Calculated properties

crystal	symmetry	case	functional	remark	result	observed
CdTlPSe	R3m	-	DFT (PBEsol)	-	bulk modulus 53 GPa	-
SnVZr	I4/mmm	-	hybrid DFT (HSE06)	-	energy of formation -0.38 eV/atom	-
AlGa2In2As5	I-4m2	-	HISS	-	theoretical band gap 1.54 eV	-
CaBa4Te5	R-3m	-	DFT (PBEsol)	-	hole mass (harmonic mean over directions) 0.417 m_e; shear modulus (Hill average) 18.56 GPa; Young's modulus (Hill average) 47.00 GPa; elastic constant C11 56.04 GPa; elastic constant C12 18.31 GPa	-
Na2SnZrSeS3	Pm	-	AM05	-	energy of mixing from Na2SnZrSe4 and Na2SnZrS4 in the P2/m structure 5.541 meV/atom	-
V3P	Pm-3n	-	TM	-	energy of formation -0.72 eV/atom	-
ZnCuIrZr	I-4m2	fixed ZrIrPtZn cell	DFT (r2SCAN)	-	density of states within about 0.2 eV of the Fermi level 0.577 states/eV per atom; mean Fermi velocity 3.282 10⁵ m/s; Drude plasma energy (mean over directions) 3.355 eV; Drude plasma energy (in the basal plane) 3.373 eV; Drude plasma energy (along c) 3.321 eV; resistivity times mean free path, ρλ (mean over directions) 15.27 10⁻¹⁶ Ω m²	-
In3Al2AsSb4	R3m	-1% biaxial strain in the (0001) plane	SevenNet-l3i5 (machine-learned potential)	-	volume 32.2 Å³/atom	-
CuLaSi2	R-3m	-	PET-OMAD-S (machine-learned potential)	-	shear modulus (Hill average) 26.62 GPa; Young's modulus (Hill average) 72.80 GPa; elastic constant C11 129.7 GPa; elastic constant C12 86.16 GPa; elastic constant C13 58.82 GPa; elastic constant C33 156.9 GPa	-
Sr2PAt	R-3m	-	HSE03	-	theoretical band gap 2.23 eV	-
InBN2	P-4m2	-	MS-B86bl	-	hole mass (harmonic mean over directions) 0.299 m_e	-
SnGaNi	F-43m	-	M06-SX	-	density of states within about 0.2 eV of the Fermi level 0.231 states/eV per atom; mean Fermi velocity 14.09 10⁵ m/s	-
Sr2Y	R-3m	-	DFT (PBEsol)	-	energy of formation 0.19 eV/atom	-
CaK2H3F	Immm	-	mBJ	-	mean electron mass 1.16 m_e	-
Ba2GeO4	I4/mmm	+2% uniaxial strain along [001]	rigid-ion Morse (force field)	without LO-TO splitting	top optical phonon 673 cm-1	-
AlAu5Mg	P4/mmm	-	PET-OMat-S (machine-learned potential)	-	elastic constant C44 40.60 GPa; Poisson's ratio (Hill average) 0.385; longitudinal speed of sound in a polycrystal 3.261 km/s; transverse speed of sound in a polycrystal 1.411 km/s; elastic Debye temperature 180.5 K	-
MoSnS2Te2	P-6m2	-	rVV10	-	lowest optical phonon at the zone centre (negative if imaginary) -47.61 cm⁻¹	-
PtCo	R-3m	fixed RhPt cell	PBEsol+SOC	-	net moment 1.04 μB/atom	unstrained PtCo (P4/mmm): net moment 1.2 μB/atom
Ru2YGeSi	I4mm	biaxial ε∥ = +3%, (001) plane	PET-OMat-S (machine-learned potential)	-	volume 17.9 Å³/atom	-
TaAg2AsO6	P-1	-	DFT (r2SCAN)	without LO-TO splitting	top optical phonon 916 cm-1	-
La2Zr2BiPb	Imma	-	DFT (PBEsol)	-	density of states within about 0.4 eV of the Fermi level 1.134 states/eV per atom; shear modulus (Hill average) 23.72 GPa; Young's modulus (Hill average) 63.75 GPa; highest zone-centre vibration of the computed cell 193.7 cm⁻¹; energy of mixing from LaZrBi and LaZrPb in the P4/nmm structure -3.858 meV/atom; Poisson's ratio (Hill average) 0.344	-
Cd3MgSTe3	Pm	-	hybrid DFT (HSE06)	-	volume 32.2 Å³/atom	-
YHBr2	P63/mmc	biaxial ε∥ = +2.4%, (0001) plane	PET-MAD-S 1.6+D3(BJ) (machine-learned potential)	without LO-TO splitting	top optical phonon 1034 cm-1	-
AlNi4Co2Ge5	I4/mmm	-	DFT (r2SCAN)	-	net moment 0.15 μB/atom	-
IrRuNbMg	F-43m	-	DFT-LDA	-	volume 14.8 Å³/atom	-
ε-Ti2N	P42/mnm	biaxial ε∥ = -1%, (110) plane	DFT (PBEsol)	-	density of states within about 0.2 eV of the Fermi level 0.474 states/eV per atom; energy relative to the unstrained cell 3.929 meV/atom; mean in-plane stress, positive in tension -5.333 GPa	-
Al3BN2As2	P3m1	-	DFT (r2SCAN)	-	volume 14.0 Å³/atom	-
GeGaSbSe	P3m1	-	SevenNet-l3i5+D3(BJ) (machine-learned potential)	-	shear modulus (Hill average) 12.18 GPa; Young's modulus (Hill average) 31.61 GPa; elastic constant C11 62.66 GPa; elastic constant C12 30.63 GPa; elastic constant C13 17.87 GPa; elastic constant C33 21.40 GPa	-
Zn3Cd3S2Te4	P3m1	+3.38% [1-100]/[0001] shear strain	hybrid DFT (HSE06)	-	theoretical band gap 0.91 eV	-
Ru3AlNi2	P3m1	-	DFT (r2SCAN)	-	elastic constant C44 103.1 GPa; Poisson's ratio (Hill average) 0.289; longitudinal speed of sound in a polycrystal 6.477 km/s; transverse speed of sound in a polycrystal 3.530 km/s; elastic Debye temperature 502.9 K	-
Ca3PCl3	Cmmm	-	PET-OMat-S (machine-learned potential)	-	volume 26.6 Å³/atom	Ca3PCl3 (Pm-3m): volume 26.22 Å³/atom (diffraction)
POF	Pna21	-	rVV10	-	theoretical smallest direct gap 3.425 eV	-